Crystal; Space group; System; Functional; Remark; Result; experiment
HgTe; F-43m; at 4 GPa; SCAN; -; V/N 31.5 Å³ per atom; HgTe (F-43m) at ambient pressure: volume 34.01 Å³/atom (diffraction)
AlPS4; I-4; -; r²SCAN+D3(BJ); -; "wavenumber of the lowest-lying optical phonon at the Brillouin zone centre (negative if imaginary) 116.3 cm^-1; lattice thermal conductivity at 300 K, averaged over x, y and z 9.272 W/(m·K); lattice thermal conductivity perpendicular to the c axis at 300 K 8.472 W/(m·K); c-axis phonon thermal conductivity κph at T = 300 K 10.87 W/(m·K); directionally averaged lattice thermal conductivity at 300 K without isotope scattering 9.359 W/(m·K)"; -
LuPd4In; F-43m; -; DFT (PBEsol); -; "Poisson's ratio (Voigt–Reuss–Hill average) 0.354; polycrystalline P-wave velocity 4.305 km s⁻¹; speed of sound (shear waves, polycrystal) 2.047 km s⁻¹; elastic-constant Debye temperature TD 265.4 K"; -
ScAl4Sb3P2; P1; -; TASK; doubtful; CBM effective mass 0.48 m0; -
BaVO2H; P4/mmm; -; DFT (PBEsol); -; enthalpy of formation -2.01 eV atom⁻¹; -
RbK4AuP2; R-3m; -; DFT-LDA; -; V/N 28.0 Å³ per atom; -
BaSrCaF6; Imm2; -; HSE06 hybrid DFT; -; theoretical smallest direct gap 8.890 eV; -
BaSrH3I; C2/m; -; DFT-LDA; -; enthalpy of formation -1.09 eV atom⁻¹; -
Ni5SbTe2; I4/mmm; -; HSE06 hybrid DFT; doubtful: it includes the strain energy of another functional's geometry; enthalpy of formation -0.23 eV atom⁻¹; -
Mg5Pt3; Cmmm; -; r2SCAN meta-GGA; -; enthalpy of formation -0.72 eV atom⁻¹; -
MgBi2F8; C2/m; -; HSE06 hybrid DFT; -; "ρ 6.155 g/cm3; mean nearest-neighbour (NN) spacing 2.056 Å; a 9.828 Å; b 7.257 Å; lattice constant c 4.805 Å; lattice angle β of the conventional cell 110.7 degrees"; -
BaSrPdAg; Amm2; +2% biaxial strain in the (001) plane; PET-OMat-S (machine-learned potential); -; V/N 32.8 Å³ per atom; -
K3AlGa2O6; C2/m; -; r2SCAN meta-GGA; doubtful; harmonic average of the effective mass of holes over crystal directions 1.673 m0; -
Nb3N5; Cmcm; -; r²SCAN+SOC; -; enthalpy of formation -1.08 eV atom⁻¹; -
Zn3Ru; P6_3/mmc; -; HSE06 hybrid DFT; without LO-TO splitting; maximum zone-center phonon frequency (no LO-TO splitting) 241 cm^-1; -
hexagonal C40 TiSi2; -; -; DFT (PBEsol); -; enthalpy of formation -0.66 eV atom⁻¹; TiSi2 (orthorhombic, Fddd): formation enthalpy -42.9 kcal/mol